Calculated properties

According to HSE06 hybrid DFT, CaMgGeO4 (Pnma) has a volume of 13 Å³ per atom. At the r2SCAN+rVV10 level, BiAsTe2Se (R3m, #160) shows a volume of 30 Å³ per atom. According to r2SCAN meta-GGA, GaPH2I2 (C2221, #20) has a volume of 29 Å³ per atom. According to r2SCAN+rVV10, LiHg2GaSe4 (I-4, #82) has a volume of 26 Å³ per atom. According to r2SCAN meta-GGA, Sc3B2NS (R3m) has a volume of 12 Å³ per atom. According to r2SCAN meta-GGA, SrMgH4 (Cmc21, #36) has a volume of 12 Å³ per atom. According to r2SCAN+rVV10, BaHg2Bi2 (P-3m1, #164) has a volume of 34 Å³ per atom. When AgAlO2 (P63/mmc) is measured, the volume is 11.09 Å³/atom (diffraction). At the r2SCAN meta-GGA level, 2H delafossite AgAlO2 shows a volume of 11 Å³ per atom. Experiment gives PdAsS (P213) a volume of 17.56 Å³/atom (diffraction). At the r2SCAN meta-GGA level, PdAsS (Pmn21, #31) shows a volume of 18 Å³ per atom. According to r2SCAN meta-GGA, Mg4CdIn (Amm2, #38) has a volume of 22 Å³ per atom. According to r2SCAN+rVV10, Ge2Se3 (P21, #4) has a volume of 30 Å³ per atom. At the r2SCAN+rVV10 level, Zn2P2S6 (C2/m, #12) shows a volume of 20 Å³ per atom. According to DFT (PBE), Pd3InBiSe2 (R-3m, #166) has a volume of 22 Å³ per atom. According to r2SCAN+rVV10, TlICl (I4/mmm) has a volume of 42 Å³ per atom. At the r2SCAN+rVV10 level, Li2PrIBr2 (R3m, #160) shows a volume of 25 Å³ per atom. At the r2SCAN+D4 level, 2H-MoSe2 shows a volume of 21 Å³ per atom.